DFT results

As measured, unstrained CaMg2Sb2 (P-3m1) has a thermal conductivity of 4.55 W/(m K) (polycrystal, 295 K, laser flash).
Q: What does PBEsol give for CaMg₂Sb₂ (space group P3̄m1) (+3% biaxial strain in the (0001) plane)?
A: The wavenumber of the lowest-lying optical phonon at the Brillouin zone centre (negative if imaginary) is 73.36 cm^-1, the orientation-averaged phonon thermal conductivity at 300 K is 3.913 W/m·K, the in-plane (⊥ c) lattice thermal conductivity at 300 K is 4.003 W/m·K, the c-axis lattice thermal conductivity at 300 K is 3.733 W/m·K and the isotopically pure lattice thermal conductivity κ_pure at 300 K, averaged over x, y and z is 3.955 W/m·K.

Task: estimate the r2SCAN result for La₂FeCoO₆ (space group R3̄).
Answer: wavenumber of the lowest-lying optical phonon at the Brillouin zone centre (negative if imaginary) 54.73 cm^-1

Q: What does HSE06+D3 give for CuAlTe2 (space group Pm) (at 2 GPa) (remark: doubtful)?
A: The wavenumber of the lowest-lying optical phonon at the Brillouin zone centre (negative if imaginary) is 37.71 cm^-1.

Task: estimate the optB88-vdW result for Pt2Si (space group I4/mmm) (+5.4% shear strain between [110] and [001]).
Answer: wavenumber of the lowest-lying optical phonon at the Brillouin zone centre (negative if imaginary) 118.4 cm^-1

Task: estimate the PBEsol result for FrRb2Ag3As2 (space group R-3m).
Answer: wavenumber of the lowest-lying optical phonon at the Brillouin zone centre (negative if imaginary) 41.51 cm^-1

Task: estimate the BEEF-vdW result for ZnInGaSe₄ (space group I4̄).
Answer: wavenumber of the lowest-lying optical phonon at the Brillouin zone centre (negative if imaginary) 64.44 cm^-1

Q: What does MACE-MPA-0 (machine-learned potential) give for InAl₃N₂As₂ (space group P3m1)?
A: The wavenumber of the lowest-lying optical phonon at the Brillouin zone centre (negative if imaginary) is 58.42 cm^-1.

Q: What does LDA give for SiSH₂ (space group Cm)?
A: The wavenumber of the lowest-lying optical phonon at the Brillouin zone centre (negative if imaginary) is 83.78 cm^-1.

Q: What does rVV10 give for WMoSSe₃ (space group Pmn2₁)?
A: The wavenumber of the lowest-lying optical phonon at the Brillouin zone centre (negative if imaginary) is 22.54 cm^-1.

Q: What does SevenNet-l3i5+D3(BJ) (machine-learned potential) give for SiBr₃ (space group R3̄)?
A: The wavenumber of the lowest-lying optical phonon at the Brillouin zone centre (negative if imaginary) is 25.45 cm^-1.

Q: What does PBEsol give for Nb₄Mo₃Ir (space group Pmmm)?
A: The wavenumber of the lowest-lying optical phonon at the Brillouin zone centre (negative if imaginary) is 96.73 cm^-1.

Q: What does r2SCAN+rVV10 give for Sn₂PtS₅Se (space group P3m1)?
A: The wavenumber of the lowest-lying optical phonon at the Brillouin zone centre (negative if imaginary) is 22.93 cm^-1.